DFT results

compound, space group, functional, remark, result, experiment
CrO2Pd delafossite, -, LAK, in its own antiferromagnetic order, magnetization M 0.00 μB per atom, -
corundum-type V2O3, R-3c, HSE06+D3, -, computed band gap E_g 1.99 eV, "V2O3 (monoclinic, antiferromagnetic insulator, C2/c): band gap = 0.75 eV (single crystal, optical conductivity)"
AsISe, P21/c, hybrid DFT (HSE06), -, computed band gap E_g 2.51 eV, -
LaNi, Cmcm, BEEF-vdW, -, mean atomic volume 23.5 A^3/atom, -
antifluorite Na2Te, -, r2SCAN-L, -, enthalpy of formation -1.09 eV/atom, "formation enthalpy = -334.7 kJ/mol (cubic, 298 K)"
zinc-blende HgSe, F-43m, r2SCAN0, without LO-TO splitting, maximum zone-center phonon frequency (no LO-TO splitting) 118 cm^-1, "highest zone-centre phonon = 133 cm⁻¹ (90 K, Raman scattering)"
defect stannite HgIn2Te4, -, r2SCAN0, -, electronic dielectric constant 8.09, "electronic permittivity = 8.53 (defect stannite, single crystal, along c, 300 K, infrared reflectivity)"
CeIn5Rh, P4/mmm, "PBEsol, Reuss's bound at 300 K, on the crystal relaxed again in that", -, incompressibility 76 GPa, "bulk modulus = 82.5 GPa (tetragonal HoCoGa5 type, single crystal, 300 K, resonant ultrasound spectroscopy)"